Calculated properties

* tetragonal americium(III) oxybromide in P4/nmm, neutral Cu interstitial (Cuᵢ), 24-site supercell: LDA+U (remark: doubtful) electronic DOS in a window of about ±0.4 eV centered on the Fermi energy 0.262 states/eV per atom, spin polarization near the Fermi level 100 %
* trigonal Ga₃AlP₃Sb in P3m1, Ni-on-Ga substitution (NiGa) (site 2 of 6), substitution level 1/18: DFT-PBEsol (remark: doubtful: the cell isn't fully relaxed) substitution energy E_sub -0.01 eV
* monoclinic Co₃NiSi₈ in C2/m, neutral antisite Co on the Si sublattice (CoSi) (site 4 of 4), 36-atom host supercell, chemical potentials taken from the elemental phases: DFT-PBEsol defect formation enthalpy ΔH_f 1.28 eV
* tetragonal BaCuPS₄ in I4̄: DFT-PBEsol E_f -0.86 eV per atom
* orthorhombic Ba₂IrO₃ in Immm, (001) slab, 13.3-Å-thick slab: DFT-r2SCAN electronic DOS in a window of about ±0.2 eV centered on the Fermi energy 0.279 states/eV per atom
* ScIrAl₂, (001) film, thickness: approx. 14 Å, indexing: ordered cell, substitution: Tl for outermost Al: DFT-PBEsol work function 4.00 eV
* trigonal Hg₈N₄ICl₃ in P3̄m1: DFT-r2SCAN mean atomic volume 27.1 Å^3/atom
* monoclinic YInSe₃ in P2₁/m, (010) slab, 14.5-Å-thick slab: DFT-r2SCAN ionization energy 5.66 eV
* rhombohedral Y₂NiZnO₆ in R3̄, (112̄0) slab, 8.1-Å-thick slab: DFT-HSE06 theoretical bandgap energy 1.96 eV
* monoclinic PdV₂S₂Se₄ in C2/m, sheet, 1 ML: DFT-HSE06 (remark: doubtful: it includes the strain energy of another functional's geometry) E_f -0.67 eV per atom
* Mg4IrPtAl2 in P-6m2, (11-20) surface, 8.6 Å film: DFT-r2SCAN work function 4.21 eV
* orthorhombic In₇P₃As₃Sb in Imm2, Se-on-P substitution (SeP) (site 2 of 3), substitution level 1/6: DFT-HSE06 (remark: doubtful: it includes the strain energy of another functional's geometry) substitution energy E_sub 0.19 eV
* tetragonal Y₅Pd₄In in P4/mmm: PET-OMAD-S (machine-learned potential) mean atomic volume 21.7 Å^3/atom
* tetragonal Mg₃RhCu₂ in P4/mmm: DFT-r2SCAN unit cell dimension a 3.140 Å, length of lattice vector c 9.152 Å, crystallographic density D_x 5.573 g/cm³, ⟨d_NN⟩ 2.684 Å, shortest interatomic distance 2.664 Å
* InGeGaTe3 in P3m1, (11-20) surface, 4.2 Å film: MACE-MPA-0 (machine-learned potential) specific surface energy 0.09 J/m2
* monoclinic AgAu₄Sn in C2/m: WC E_f -0.07 eV per atom
* hexagonal Zr₂NiP₂ in P6₃/mmc, (112̄0) slab, 5.6-Å-thick slab: DFT-PBEsol electronic DOS in a window of about ±0.2 eV centered on the Fermi energy 0.590 states/eV per atom
* monoclinic Sb₂Te₂Se in Cm: PET-OMat-S+D3(BJ) (machine-learned potential) mean atomic volume 30.0 Å^3/atom [measured: Sb2Te2Se (R-3m): volume 30.32 Å³/atom (302 K, diffraction)]
* MgSeO3 in Pnma, (100) surface, 5.9 Å film: DFT-r2SCAN electron affinity χ 3.02 eV
* tetragonal Hg₂SiTe₄ in I4̄2m, (101) slab, 16.7-Å-thick slab: r2SCAN+rVV10+SOC electron affinity χ 4.16 eV
* hexagonal MgScGa in P6̄2m: SG4 (remark: doubtful: it includes the strain energy of another functional's geometry) E_f -0.44 eV per atom
* YTl2InBr6 in R3, Pb substituting for In, 1 in 4: DFT-PBEsol substitution energy E_sub 0.96 eV
* Sb6S4Te5 in C2/m: rev-vdW-DF2 directionally averaged hole effective mass (harmonic mean) 0.517 mₑ
* monoclinic Ba₃Zn₄Ge₂ in C2/m, (110) slab, 12.4-Å-thick slab: r2SCAN+SOC (remark: doubtful: it includes the strain energy of another functional's geometry) specific surface energy 0.79 J/m2